{"formula": "tetragonal Cs₅LaTe₈", "sg": "I4̄, No. 82", "xc": "DFT-HSE06", "calculated minimum direct energy gap [eV]": 1.60}
{"formula": "orthorhombic LiBO₂", "sg": "Cmc2₁, No. 36", "xc": "DFT-r2SCAN", "low-frequency dielectric constant": 4.9}
{"formula": "wurtzite InP", "xc": "HSE06+D3", "net magnetization [μB/atom]": 0.00}
{"formula": "WO2F", "sg": "P4/mmm", "case": "no spin", "xc": "r²SCAN+rVV10", "calculated E_gap [eV]": 0.00}
{"formula": "tetragonal WReAl", "sg": "P4/nmm, No. 129", "xc": "DFT-r2SCAN", "formation enthalpy [eV per atom]": -0.26}
{"formula": "Cs4PbSF4", "sg": "Cm", "xc": "DFT-HSE06", "calculated minimum direct energy gap [eV]": 1.86}
{"formula": "trigonal Bi₂InSe₄I", "sg": "P3m1, No. 156", "xc": "r²SCAN+rVV10", "average volume per atom [Å^3/atom]": 29.9}
{"formula": "tetragonal Ca₂Mg₅Pd₃", "sg": "P4/mbm, No. 127", "xc": "DFT-r2SCAN", "energy width of the hyperbolic regime [eV]": 0.00, "C* value in CIELAB colour space": 19, "color coordinate L*": 90, "a*": -2, "b* (yellowness/blueness)": 19, "minimum plasma energy over polarizations [eV]": 4.39}
{"formula": "InOBr", "sg": "Pmmn", "xc": "r²SCAN+rVV10, averaged at 300 K", "average hole effective mass [m₀]": 1.18}
{"formula": "orthorhombic K₂ZnO₂", "sg": "Cmc2₁, No. 36", "xc": "DFT-r2SCAN", "net magnetization [μB/atom]": 0.00}
{"formula": "rhombohedral Ca₁₃Mg₈Te₇O₄₂", "sg": "R3, No. 146", "xc": "DFT-r2SCAN", "remark": "without LO-TO splitting", "maximum zone-center phonon frequency (no LO-TO splitting) [cm^-1]": 785}
{"formula": "orthorhombic MgAl₂S₄", "sg": "Pnma, No. 62", "xc": "GW (G₀W₀@r²SCAN)", "calculated E_gap [eV]": 4.83, "measured": "band gap 4.33 eV (single crystal, 13 K, optical absorption)"}